DFT results

cubic FeAl3La4O12 [Im-3m, #229], -1.2% biaxial strain parallel to (001) by SevenNet-0 (machine-learned potential) => volume 11.2 Å³ per atom
CdZnS2 [P3m1], on the lattice of CdZnSe2 by DFT-LDA => shear modulus (Hill average) 24.52 GPa, Young's modulus (Hill average) 60.26 GPa, elastic constant C11 68.22 GPa, elastic constant C12 22.32 GPa, elastic constant C13 16.27 GPa
trigonal AlGaSb2 [P3m1, #156] by DFT (PBEsol) => lattice constant a 4.324 Å, lattice constant c 7.126 Å, density 4.896 g/cm³, mean distance to the nearest neighbour 2.653 Å
trigonal TiZrHfO6 [P3m1, #156] by DFT (PBEsol) (remark: doubtful: it includes the strain energy of another functional's geometry) => energy of formation -3.40 eV per atom
monoclinic IrMoGe2 [P21, #4], (001) plane strained biaxially by -2.4%, remaining dimensions unchanged by MACE-MPA-0 (machine-learned potential) => energy relative to the unstrained cell 20.60 meV/atom, mean in-plane stress, positive in tension -10.00 GPa
monoclinic NbBiFeLiO6 [Pm, #6] by WC (remark: doubtful) => mean electron mass 1.36 electron masses
tetragonal CoS (cobalt monosulfide) [P4/nmm, #129] by r2SCAN+rVV10 => density of states within about 0.2 eV of the Fermi level 0.620 states/eV per atom, mean Fermi velocity 3.912 10⁵ m/s, spin polarisation near the Fermi level 42.36 %, largest spin moment on one atom 0.493 μB
Sr2FeTeO6 [I4/m] by DFT (PBEsol) => density 5.963 g/cm³, mean distance to the nearest neighbour 2.128 Å, lattice constant a 5.596 Å, lattice constant c 8.086 Å, mean distance from the Fe site to its 6 nearest neighbours 2.016 Å
cubic Hg4SeTe3 [P-43m, #215] by SevenNet-0+D3(BJ) (machine-learned potential) => volume 33.9 Å³ per atom
rhombohedral Bi2O2Te (bismuth oxytelluride) [R3m, #160], at a pressure of 2 GPa by rev-vdW-DF2 => volume 20.7 Å³ per atom
orthorhombic NbMo2VO8 [Pmmm, #47], at a pressure of 6 GPa by DFT (r2SCAN) (remark: doubtful) => density of states within about 0.4 eV of the Fermi level 0.566 states/eV per atom
NiCoF2Cl2 [Cmmm] by DFT (PBEsol) => lowest optical phonon at the zone centre (negative if imaginary) 113.7 cm⁻¹
trigonal Mo2Se3Te [P3m1, #156] by PBE+D3(BJ) => calculated band gap 0.57 eV [observed: Mo2Se3Te (alloy, P63/mmc): optical gap 1.42 eV (1 layer, photoluminescence peak)]
trigonal ZnCdTe2 [P3m1, #156] by HSE06@PBE => calculated band gap 1.33 eV
Pb2ZrTiO6 [P4mm] by BLYP (remark: doubtful: it relaxed to a cell whose proportions differ from the given one's by over 8%) => energy of formation -2.65 eV per atom
trigonal AlGa2N3 [P-3m1, #164], at a pressure of 8 GPa by GW (G0W0@PBE) => calculated smallest direct gap 3.500 eV [observed: AlGa2N3 (alloy, P63mc): band gap 4.09 eV (film, photoluminescence peak)]
rhombohedral perovskite potassium niobium oxide, initial symmetry R3m by DFT (PBEsol) => energy of formation -2.60 eV per atom [observed: KNbO3 (orthorhombic perovskite, Amm2): formation enthalpy -1336 kJ/mol (powder, 298 K, oxide melt solution calorimetry with thermochemical cycle)]
tetragonal ZrCdO2Br2 [P4mm, #99], at a pressure of 1 GPa by r2SCAN+rVV10 => mean electron mass 0.40 electron masses
GaAlAsSb [R3m], +1% biaxial strain in the (0001) plane by HSE06@PBE => calculated band gap 0.77 eV
InGaZnO4 [R3m], -0.75% uniaxial strain along [1-100] by DFT (PBE) => calculated smallest direct gap 1.068 eV [observed: unstrained InGaZnO4 (R-3m): band gap 3.27 eV (powder, optical gap)]
Sr2YRuO6 [R-3] by MACE-MPA-0 (machine-learned potential) => lowest optical phonon at the zone centre (negative if imaginary) 38.77 cm⁻¹
orthorhombic Sn2ZrSiO8 [Cmm2, #35] by DFT (PBEsol) => volume 11.2 Å³ per atom
Ni (nickel) by DFT (r2SCAN) => density of states within about 0.2 eV of the Fermi level 1.441 states/eV per atom, mean Fermi velocity 3.181 10⁵ m/s, spin polarisation near the Fermi level -80.31 %, largest spin moment on one atom 0.771 μB [observed: ordered moment 0.6 μB (for Ni, reduced to saturation at 0 K)]
rock-salt indium(II) selenide by PBE+D3(BJ) => density 6.461 g/cm³, mean distance to the nearest neighbour 2.920 Å, lattice constant a 5.841 Å, shortest distance from In to another atom 2.920 Å [observed: InSe (phase not stated): density 5.55 g/cm³]